{"formula": "Ti4La4BaO15", "sg": "P3c1, no. 158", "xc": "hybrid DFT (HSE06)", "remark": "without LO-TO splitting", "maximum zone-center phonon frequency (no LO-TO splitting) [cm^-1]": 808}
{"formula": "FeLaCaSbO6", "sg": "P1, no. 1", "xc": "r2SCAN+U", "remark": "without LO-TO splitting", "maximum zone-center phonon frequency (no LO-TO splitting) [cm^-1]": 679}
{"formula": "CaSe", "sg": "F-43m", "xc": "r2SCAN+rVV10", "remark": "without LO-TO splitting", "maximum zone-center phonon frequency (no LO-TO splitting) [cm^-1]": 210, "measured": "CaSe (Fm-3m): highest zone-centre phonon 168 cm⁻¹ (single crystal, infrared reflection)"}
{"formula": "TaNaN2", "sg": "Cm, no. 8", "xc": "hybrid DFT (HSE06)", "remark": "without LO-TO splitting", "maximum zone-center phonon frequency (no LO-TO splitting) [cm^-1]": 691}
{"formula": "garnet-type Al2Co3Si3O12", "xc": "r2SCAN+U", "remark": "without LO-TO splitting", "maximum zone-center phonon frequency (no LO-TO splitting) [cm^-1]": 1039}
{"formula": "Rb2SbF5", "sg": "Cmcm", "xc": "hybrid DFT (HSE06)", "remark": "without LO-TO splitting", "maximum zone-center phonon frequency (no LO-TO splitting) [cm^-1]": 546}
{"formula": "marcasite-type RuAs2", "sg": "Pnnm, no. 58", "xc": "hybrid DFT (HSE06)", "remark": "without LO-TO splitting", "maximum zone-center phonon frequency (no LO-TO splitting) [cm^-1]": 313}
{"formula": "TiCu3O4", "sg": "P2/m, no. 10", "xc": "r2SCAN+U", "remark": "without LO-TO splitting", "maximum zone-center phonon frequency (no LO-TO splitting) [cm^-1]": 780}
{"formula": "BaSr4O5", "sg": "R-3m", "xc": "r2SCANh", "remark": "without LO-TO splitting", "maximum zone-center phonon frequency (no LO-TO splitting) [cm^-1]": 458}
{"formula": "V4SnO12", "sg": "P-1, no. 2", "xc": "DFT (r2SCAN)", "remark": "without LO-TO splitting", "maximum zone-center phonon frequency (no LO-TO splitting) [cm^-1]": 1074}
{"formula": "ScAl3N4", "sg": "Amm2", "xc": "DFT (r2SCAN)", "remark": "without LO-TO splitting", "maximum zone-center phonon frequency (no LO-TO splitting) [cm^-1]": 741}
{"formula": "ordered ZnSe0.5S0.5", "sg": "P-4m2, no. 115", "xc": "r2SCANh", "remark": "without LO-TO splitting", "maximum zone-center phonon frequency (no LO-TO splitting) [cm^-1]": 288}
{"formula": "WO2F", "sg": "C2/c", "xc": "r2SCAN+U", "remark": "without LO-TO splitting", "maximum zone-center phonon frequency (no LO-TO splitting) [cm^-1]": 934}
{"formula": "Ba2VO4", "sg": "P21/c", "xc": "r2SCAN+U", "remark": "without LO-TO splitting", "maximum zone-center phonon frequency (no LO-TO splitting) [cm^-1]": 762}
{"formula": "GaZn3AgS5", "sg": "P1, no. 1", "xc": "hybrid DFT (HSE06)", "remark": "without LO-TO splitting", "maximum zone-center phonon frequency (no LO-TO splitting) [cm^-1]": 369}
{"formula": "Cs2CoSiO4", "sg": "Cmc21", "xc": "r2SCAN+U", "remark": "without LO-TO splitting", "maximum zone-center phonon frequency (no LO-TO splitting) [cm^-1]": 967}
{"formula": "monoclinic Cu2GeS3", "xc": "DFT (r2SCAN)", "remark": "without LO-TO splitting", "maximum zone-center phonon frequency (no LO-TO splitting) [cm^-1]": 398}
{"formula": "Nb14ZnLi12O42", "sg": "P1, no. 1", "xc": "DFT (r2SCAN)", "remark": "without LO-TO splitting", "maximum zone-center phonon frequency (no LO-TO splitting) [cm^-1]": 901}
{"formula": "In2SrS4", "sg": "Fddd, no. 70", "xc": "r2SCANh", "remark": "without LO-TO splitting", "maximum zone-center phonon frequency (no LO-TO splitting) [cm^-1]": 369}
{"formula": "ilmenite SnZnO3", "xc": "r2SCANh", "remark": "without LO-TO splitting", "maximum zone-center phonon frequency (no LO-TO splitting) [cm^-1]": 650}
{"formula": "Mo2MgO4", "sg": "Fd-3m, no. 227", "xc": "r2SCAN+U+rVV10", "remark": "without LO-TO splitting", "maximum zone-center phonon frequency (no LO-TO splitting) [cm^-1]": 624}
{"formula": "HgMgSi2As4", "sg": "I-4, no. 82", "xc": "r2SCANh", "remark": "without LO-TO splitting", "maximum zone-center phonon frequency (no LO-TO splitting) [cm^-1]": 396}
{"formula": "Ti2PbO6", "sg": "C2/m, no. 12", "xc": "hybrid DFT (HSE06)", "remark": "without LO-TO splitting", "maximum zone-center phonon frequency (no LO-TO splitting) [cm^-1]": 751}
{"formula": "SiTeS", "sg": "P21/c, no. 14", "xc": "r2SCAN+rVV10", "remark": "without LO-TO splitting", "maximum zone-center phonon frequency (no LO-TO splitting) [cm^-1]": 568}